First-principles data

PW91 predicts that a (0001) film of FeCo2 (about 12 Å thick ({111} on the underlying cubic axes), with Ir for the outermost Co) has a net moment of 1.33 μB per atom.
DFT (PBE) predicts that a Te substitutional on Cl (site 2 of 3) in Cl5K4Na (R-3m) (site fraction 1/15) has a net spin moment of the cell of 1 μB and a largest spin moment on one atom of 0.432 μB.
In the lab, CdO3Ti (R-3) shows a band gap of 4.0 eV (film, 151.04 nm, UV-Vis transmission). DFT (r2SCAN) gives ilmenite CdO3Ti a computed smallest direct gap of 3.632 eV.
EAM (force field) predicts that a (110) slab of L10 AgAu (P4/mmm) (film thickness 8.2 Å) has a surface energy of 1.04 J/m².
DFT (PBEsol) predicts that a neutral As self-interstitial in zinc-blende AsIn (periodic cell with 32 atoms) has a largest shift of a host atom of 1.375 Å.
PET-OMAD-S (machine-learned potential) gives Ge3SeSn2Te4 (Cm) a volume of 27.5 Å³ per atom.
DFT (PBE) predicts that a neutral Al-on-In antisite in InAl3N4 (Pm) (32-atom cell) has a mean outward shift of the defect site's first shell of neighbours of -0.206 Å and a largest shift of a host atom of 0.215 Å.
PBE+D3(BJ) gives a freestanding sheet of Hf4Se10Zr (C2/m) (layer count 1) (remark: doubtful) a mean electron mass of 0.32 electron masses.